First-principles data

triclinic silicon(IV) oxide (#1) | BLYP+D4 | calculated Eg (direct): 5.751 eV; vs observed: SiO2 (P42/mnm): optical gap = 8.75 eV (single crystal, 290 K, optical absorption threshold)
hexagonal Ga2AlN3 (#186) | WC | mean atomic volume: 11 Å³/atom
orthorhombic Cu2SeSO8 (#38) | DFT (PBEsol) | cell parameter a: 6.480 Å | unit-cell parameter b: 5.386 Å | c-axis length: 7.872 Å | mass density: 4.426 g cm⁻³ | nearest-neighbor distance averaged over all atoms: 1.637 Å
TiPtS2Se2 (P2/m), on the lattice of SnPtS2Se2 | DFT (PBEsol) (remark: doubtful) | average DOS within approximately ±0.2 eV of the Fermi level: 0.341 states/eV per atom
orthorhombic TiTaC2 (#59), +1.5% shear strain between [001] and [100] | PET-MAD-S 1.6 (machine-learned potential) | E(ε) − E(0): 1.643 meV/atom | shear stress σs: 3.420 GPa
NaLaZr2O6 (I-42m), +1.5% biaxial strain in the (001) plane | DFT (PBE) | mh* (harmonic average over directions): 1.341 m_0 | E(ε) − E(0): 4.731 meV/atom | mean biaxial stress (tension positive): 3.843 GPa
CdSnO3 (R32), +2.25% uniaxial strain along [1-100] | PET-MAD-S 1.6+D3(BJ) (machine-learned potential) | E(ε) − E(0): 2.693 meV/atom | uniaxial stress σ (positive in tension): 3.000 GPa
rhombohedral Li2TaNbO6 (#148), +3% biaxial strain in the (0001) plane | HSE06@PBE | calculated Eg (direct): 4.650 eV
Hf5CuSn3 (P63/mcm), +2.4% uniaxial strain along [0001] | DFT (PBE) | average DOS within approximately ±0.4 eV of the Fermi level: 0.721 states/eV per atom
orthorhombic TaNbMo2 (#47) | DFT (PBE) | average DOS within approximately ±0.2 eV of the Fermi level: 0.641 states/eV per atom | avg. Fermi velocity vF: 6.916 10⁵ m/s | VRH shear modulus G: 74.69 GPa | Hill Young's modulus EH: 201.2 GPa | Poisson's ratio from the Hill-averaged bulk and shear moduli: 0.347 | longitudinal wave velocity of the polycrystalline aggregate: 5.288 km/s
cubic antiperovskite Ba3NSb | DFT (PBEsol) | mean atomic volume: 33 Å³/atom
palmierite-type strontium orthovanadate, -1.2% uniaxial strain along [0001] | vdW-DF | E(ε) − E(0): 0.956 meV/atom | uniaxial stress σ (positive in tension): -1.682 GPa